- Ba$_3$Pt$_3$Al$_2$ZnIn$_3$ [Cm, No. 8]: r²SCAN density of states within about 0.4 eV of the Fermi energy 0.538 states/eV per atom, ω$_{max}$(Γ) of the simulation cell 306.0 cm-1, mixing enthalpy with respect to R3m BaPtZnIn and R3m BaPtAlIn -5.039 meV atom⁻¹
- La3YSc4Sb4 [I4mm], +5.4% shear strain between [001] and [100]: HSE06 density of states within about 0.4 eV of the Fermi energy 0.686 states/eV per atom, energy difference ΔE with respect to the unstrained lattice 9.285 meV atom⁻¹, shear stress τ 1.988 GPa
- SbO [P-3m1, No. 164]: LDA density of states within about 0.4 eV of the Fermi energy 0.242 states/eV per atom
- cubic LaFeO$_3$ [Pm-3m, No. 221]: PBEsol density of states within about 0.4 eV of the Fermi energy 0.513 states/eV per atom, spin polarization near the Fermi level -65.01 %, maximum spin magnetic moment on a single atom 2.377 μB [measured: LaFeO3 (Pnma): ordered moment 4 μB (for Fe, 290 K, neutron powder diffraction)]
- ordered Mo$_{2.5}$W$_{0.5}$Pt [C2/m, No. 12]: r²SCAN+SOC density of states within about 0.4 eV of the Fermi energy 0.788 states/eV per atom
- CaY$_2$Pt$_2$Au [I4mm, No. 107]: optB86b-vdW density of states within about 0.4 eV of the Fermi energy 0.567 states/eV per atom
- TiV$_3$Ru$_4$ [Im-3m, No. 229]: PBEsol density of states within about 0.4 eV of the Fermi energy 1.396 states/eV per atom, spin polarization near the Fermi level 7.97 %, isotropic shear modulus μ (Hill approximation) 100.0 GPa, VRH Young's modulus 266.1 GPa, ω$_{max}$(Γ) of the simulation cell 298.9 cm-1, maximum spin magnetic moment on a single atom 0.172 μB
- TiAg$_2$Au [Fmmm, No. 69]: WC density of states within about 0.4 eV of the Fermi energy 1.067 states/eV per atom, spin polarization near the Fermi level 29.38 %, maximum spin magnetic moment on a single atom 0.615 μB
- Ca$_4$Cd$_4$SiGe$_3$ [I4mm, No. 107]: HISS+SOC (remark: doubtful) density of states within about 0.4 eV of the Fermi energy 0.114 states/eV per atom
- WAlS4 [C2/m]: PBEsol density of states within about 0.4 eV of the Fermi energy 0.191 states/eV per atom
- Sr$_2$YScPt$_4$Zn$_2$ [C222, No. 21]: MS0 density of states within about 0.4 eV of the Fermi energy 0.518 states/eV per atom, mixing enthalpy with respect to I-4m2 SrScPt$_2$Zn and I-4m2 SrYPt$_2$Zn 2.855 meV atom⁻¹
- AgCuZn2 [Pmmn], on the lattice of PdCuZn2: AM05 density of states within about 0.4 eV of the Fermi energy 0.247 states/eV per atom
- Sr4Ir4AlCdSi2 [I4mm]: PBEsol density of states within about 0.4 eV of the Fermi energy 0.423 states/eV per atom, isotropic shear modulus μ (Hill approximation) 35.76 GPa, VRH Young's modulus 86.36 GPa, elastic stiffness constant C$_{11}$ 155.3 GPa, elastic stiffness constant C$_{12}$ 36.14 GPa, elastic stiffness constant C$_{13}$ 22.74 GPa
- Lu2AlSn3O6 [C2/m], on the lattice of Lu2ScSn3O6: MS-PBEl density of states within about 0.4 eV of the Fermi energy 0.130 states/eV per atom
- NiPt3Cu8 [P-3m1]: HSEsol density of states within about 0.4 eV of the Fermi energy 0.294 states/eV per atom
- TaSi$_2$ [Fddd, No. 70]: SCAN density of states within about 0.4 eV of the Fermi energy 0.259 states/eV per atom
- IrIn [Pm-3m, No. 221]: LDA density of states within about 0.4 eV of the Fermi energy 0.530 states/eV per atom
- bcc Cr: PBEsol density of states within about 0.4 eV of the Fermi energy 0.764 states/eV per atom, isotropic shear modulus μ (Hill approximation) 135.8 GPa, VRH Young's modulus 351.5 GPa, elastic stiffness constant C$_{11}$ 548.8 GPa, elastic stiffness constant C$_{12}$ 153.4 GPa, elastic stiffness constant C$_{44}$ 105.2 GPa [measured: shear modulus 117 GPa (bcc), Young's modulus 279 GPa (bcc), C11 346 GPa (single crystal), C12 67.8 GPa (single crystal, 300 K), C44 99 GPa (bcc, 298 K)]
- SrCdIn [Imm2, No. 44]: N12 density of states within about 0.4 eV of the Fermi energy 0.473 states/eV per atom
- YGe2 [P21/m]: vdW-DF3-opt1 (remark: doubtful) density of states within about 0.4 eV of the Fermi energy 0.412 states/eV per atom
- BaPtSi$_3$ [I4mm, No. 107]: HSE06 density of states within about 0.4 eV of the Fermi energy 0.281 states/eV per atom, ω$_{max}$(Γ) of the simulation cell 350.5 cm-1
- Sc9Hf2Zr [Immm], -2.25% uniaxial strain along [010], other dimensions held: HSE06 density of states within about 0.4 eV of the Fermi energy 1.213 states/eV per atom, energy difference ΔE with respect to the unstrained lattice 3.164 meV atom⁻¹, uniaxial normal stress (compression negative) -1.887 GPa
- ThGeSe [I4/mmm]: HSE06 density of states within about 0.4 eV of the Fermi energy 0.149 states/eV per atom, ω$_{max}$(Γ) of the simulation cell 197.1 cm-1
- Sc6Co4NiPd [I4/mmm]: HSE12 density of states within about 0.4 eV of the Fermi energy 0.328 states/eV per atom, spin polarization near the Fermi level 35.15 %, maximum spin magnetic moment on a single atom 1.603 μB